SbTe2 (No. 164) was studied in r2SCAN+D4, where its volume equals 32.1 Å³/atom. SrAg2SiSe4 (Ama2) was studied in DFT-r2SCAN, where its volume equals 24.9 Å³/atom. Nb2Ge (Pnma) was studied in DFT-r2SCAN, where its volume equals 17.1 Å³/atom. Sc2C (No. 164) was studied in rev-vdW-DF2, where its volume equals 17.7 Å³/atom. YSb3Se6 (P21/c) was studied in DFT-r2SCAN, where its volume equals 29.9 Å³/atom. Pb2DyTaO6 (No. 14) was studied in DFT-r2SCAN, where its volume equals 14.6 Å³/atom. Within DFT-r2SCAN, TiFe4Co2Al2Si3 (P-3m1) is found to have a volume of 10.8 Å³/atom. Within r2SCAN+rVV10, (ClO2)PF6 (C2/c) is found to have a volume of 12.6 Å³/atom. Within DFT-r2SCAN, full-Heusler Co2MnSi is found to have a volume of 10.9 Å³/atom. As measured, it has a volume of 11.09 Å³/atom (diffraction). LiAlO2 (No. 141) was studied in DFT-r2SCAN, where its volume equals 7.8 Å³/atom. Experiment gives LiAlO2 (P41212) a volume of 10.52 Å³/atom (diffraction). Within DFT-r2SCAN, YSc2Al9 (No. 65) is found to have a volume of 17.7 Å³/atom. Within DFT-r2SCAN, CdAu2SnS4 (No. 12) is found to have a volume of 23.9 Å³/atom. LaNiSn2 (No. 63) was studied in DFT-r2SCAN, where its volume equals 23.6 Å³/atom. Within r2SCAN+rVV10, In2Se (No. 164) is found to have a volume of 26.7 Å³/atom. (NF4)(BF4) (No. 215) was studied in r2SCAN+rVV10, where its volume equals 11.6 Å³/atom. HfTaWB2 (P4/mbm) was studied in DFT-PBEsol, where its volume equals 12.5 Å³/atom. Within r2SCAN+rVV10, MgBe4S5 (No. 4) is found to have a volume of 15.8 Å³/atom. Within r2SCAN+D4, HfTeO4 (No. 29) is found to have a volume of 12.8 Å³/atom. Within r2SCAN+U, Na3CaFe2(PO4)3 (No. 63) is found to have a volume of 11.5 Å³/atom. AlTiN2 (No. 166) was studied in r2SCAN+rVV10, where its volume equals 8.9 Å³/atom. Within DFT-r2SCAN, Ta9Os8AuSn3Sb6 (No. 157) is found to have a volume of 20.0 Å³/atom. Li5B4 (No. 164) was studied in DFT-r2SCAN, where its volume equals 12.6 Å³/atom. La2ZrSe5 (Pnma) was studied in r2SCAN+rVV10, where its volume equals 24.8 Å³/atom. Within r2SCANh, Ba3Nb6Si4O26 (No. 157) is found to have a volume of 14.1 Å³/atom. Experiment gives Ba3Nb6Si4O26 (P-62m) a volume of 14.19 Å³/atom (diffraction).